Computed values

[GW (G0W0@PBE)] bulk Janus 3R-MoSSe: computed direct band gap = 2.148 eV
[mBJ] ZrGe3O8 in C2/m: computed direct band gap = 3.715 eV
[r2SCAN meta-GGA] LaSO in Cmce, -0.75% uniaxial strain along [100]: computed direct band gap = 2.379 eV
[HSE06@PBE] In2Ga2AlN5 in C2221, uniaxial strain ε = -0.5% along [010]: computed direct band gap = 1.664 eV
[LAK] Sc4AlN5 in C2/m: computed direct band gap = 1.934 eV
[DFT (PBE)] Ga2TeS in Ima2, biaxial ε∥ = +1.5%, (001) plane: computed direct band gap = 0.215 eV
[GW (G0W0@PBE)] marcasite-type iron diselenide, uniaxially strained by +3% along [001], zero transverse strain (remark: doubtful): computed direct band gap = 0.641 eV
[HSE06@PBE] LiCH3O3 in Pna21, biaxial ε∥ = -0.5%, (001) plane: computed direct band gap = 7.259 eV
[GLLB-SC] SnSiO4 in Cmmm, biaxial ε∥ = +0.5%, (001) plane: computed direct band gap = 4.387 eV
[HSE03] TiSn2SSe5 in P3m1, uniaxial strain ε = -1.5% along [11-20]: computed direct band gap = 0.662 eV
[mBJ] anhydrite (calcium sulfate) in Cmcm, uniaxial strain ε = +1.6% along [100]: computed direct band gap = 8.315 eV
[PBE0@PBE] W3MoO12 in P4, biaxial ε∥ = -3%, (100) plane: computed direct band gap = 3.031 eV
[r2SCAN meta-GGA] wurtzite boron nitride, uniaxial strain ε = -1.5% along [0001]: computed direct band gap = 8.956 eV; vs expt.: BN (hexagonal layered, P63/mmc): smallest direct gap = 6.36 eV (film, 300 K, photocurrent excitation spectroscopy)
[HSE06@PBE] MoSeTe in R3m, biaxial ε∥ = -1.2%, (0001) plane: computed direct band gap = 1.887 eV
[SCAN] silica in I41/amd: computed direct band gap = 7.912 eV; vs expt.: SiO2 (P42/mnm): optical gap = 8.75 eV (single crystal, 290 K, optical absorption threshold)
[LDA (VWN)] MgCdS2 in P3m1, -2% uniaxial strain along [11-20]: computed direct band gap = 1.704 eV
[HSEsol] Ti2GeO6 in C222, uniaxial strain ε = +2.4% along [100]: computed direct band gap = 5.386 eV
[r2SCAN meta-GGA] orthorhombic-I hafnium oxide: computed direct band gap = 4.560 eV; vs expt.: HfO2 (phase not stated): smallest direct gap = 5.9 eV
[HSE06@PBE] lithium zirconium nitride in P-3m1: computed direct band gap = 3.707 eV
[HSE06@PBE] LaBiGa2O6 in R32: computed direct band gap = 3.548 eV
[r2SCAN+rVV10] PbGeF2I2 in R-3m: computed direct band gap = 2.292 eV
[DFT-LDA] Mg2HfTiO6 in P4/mmm: computed direct band gap = 1.093 eV
[PBE+D3(BJ)] Ga4TeSe2S in P3m1: computed direct band gap = 0.593 eV
[HSE06 hybrid DFT] MgSc2C2 in P-6m2, biaxial ε∥ = +1%, (0001) plane: computed direct band gap = 0.758 eV
[GW (G0W0@PBE)] half-Heusler lithium zinc phosphide, biaxial ε∥ = -1%, (001) plane: computed direct band gap = 2.289 eV
[DFT (PBE)] CdGeTi2O6 in R3, in the MgGeTi2O6 lattice: computed direct band gap = 1.758 eV
[DFT (PBEsol)] Y2In3N5 in R-3m: computed direct band gap = 1.336 eV
[GLLB-SC] Cd2SSe in P3m1, biaxial ε∥ = +3%, (11-20) plane: computed direct band gap = 1.381 eV
[PBE+U] SrPbTi2O6 in Pmm2, on the lattice of BaPbTi2O6: computed direct band gap = 2.356 eV
[PW91] B2 rubidium iodide, under biaxial strain of +2% in the (001) plane, other dimensions fixed: computed direct band gap = 3.630 eV; vs expt.: unstrained RbI (rocksalt, Fm-3m): band gap = 6.1 eV
[PBE0@PBE] MgZnO2 in Cm, uniaxial strain ε = -0.75% along [100]: computed direct band gap = 4.320 eV; vs expt.: MgZnO2 (alloy, P63mc): band gap = 4.5 eV (film)
[DFT (PBE)] Zn3HgSe4 in Pm: computed direct band gap = 0.575 eV